Calculated properties

formula; symmetry; system; theory; result; experimental value
Pb2TiRuO6; I4/m; +0.8% uniaxial strain along [001]; hybrid DFT (HSE06); largest on-site spin moment 1.146 Bohr magnetons; -
Pb2SSe; P4/mmm; -; rSCAN; calculated direct band gap 0.534 eV; PbS0.5Se0.5 (alloy, Fm-3m): band gap = 0.33 eV (300 K)
FeMoAs2; Pmn21; -3% biaxial strain in the (100) plane; DFT-PBE; "largest Mo–ligand distance in the first coordination shell 2.571 Å; lattice strain Δd/d0 of the (100) planes 3.334 %"; -
β-Sn3N4; -; -; r2SCAN+D3(BJ); average volume per atom 16.5 Å³ per atom; -
Zn2HfSnO6; R3; -1% uniaxial strain along [0001]; SevenNet-l3i5 (machine-learned potential); "total energy per atom referenced to zero strain 0.613 meV atom⁻¹; uniaxial tensile stress (negative in compression) -1.651 GPa"; -
TiTa3NbC5; R3m; -3% uniaxial strain along [0001], other dimensions held; PET-OMat-S (machine-learned potential); "total energy per atom referenced to zero strain 15.66 meV atom⁻¹; uniaxial tensile stress (negative in compression) -15.43 GPa"; -
Co2NiSi6; P-3m1; -; MACE-MPA-0 (machine-learned potential); average volume per atom 13.1 Å³ per atom; -
HAsTe3; R-3; -; vdW-DF-cx; heat of formation 0.24 eV per atom; -